DFT results

formula	symmetry	case	theory	remark	result	measured
barium aluminum tantalum oxide (Ba2AlTaO6)	No. 225	at 4 gigapascals	DFT-r2SCAN	-	calculated minimum vertical band gap 4.171 eV	-
SrMgTe2	R-3m	on the lattice of CaMgTe2	r2SCAN0	-	calculated minimum vertical band gap 4.230 eV	-
ordered SnS0.8Se0.2	No. 139	-	DFT-HSE06	doubtful: the gap is so narrow that the bands may be crossed or inverted	calculated minimum vertical band gap 0.048 eV	SnS0.8Se0.2 (alloy, orthorhombic, Pnma): smallest direct gap = 1.2 eV (film, UV-Vis transmission)
wurtzite BP	-	biaxially strained by +0.75% in the (11-20) plane	DFT-HSE06	-	calculated minimum vertical band gap 3.542 eV; elastic strain energy 1.907 meV per atom; ⟨σ_∥⟩ (tension positive) 3.471 GPa	BP (F-43m): smallest direct gap = 4.25 eV (film, photo- and electroreflectance)
SiC	Imm2	+1.6% biaxial strain in the (100) plane, other dimensions held	WC	-	calculated minimum vertical band gap 1.713 eV	unstrained SiC (3C, F-43m): smallest direct gap = 6.0 eV (298 K)
Mg2S3O	No. 4	-	DFT-PBEsol	-	calculated minimum vertical band gap 1.769 eV	-
CdHg2ZnS4	Cm	-1.5% uniaxial strain along [100]	DFT-r2SCAN	-	calculated minimum vertical band gap 0.741 eV	-
NaGaPH	P3m1	-	TASK	-	calculated minimum vertical band gap 3.620 eV	-
AlB3N4	No. 8	+0.8% [100] uniaxial strain	DFT-HSE06	-	calculated minimum vertical band gap 4.405 eV	-
rock-salt MgO	-	+1% [111] uniaxial strain	LC-ωPBE	-	calculated minimum vertical band gap 12.20 eV; elastic strain energy 0.984 meV per atom; tension-positive uniaxial stress 3.656 GPa	unstrained MgO (Fm-3m): band gap = 8.0 eV (probably optical gap)
cesium bismuth fluoride (CsBi2F7)	No. 65	at 7.5 gigapascals	MS0	-	calculated minimum vertical band gap 3.974 eV	-
beta-GaSe	No. 194	-0.75% [1-100] uniaxial strain	rVV10	-	calculated minimum vertical band gap 0.429 eV	unstrained GaSe (P63/mmc): smallest direct gap = 1.97 eV (powder, diffuse reflectance)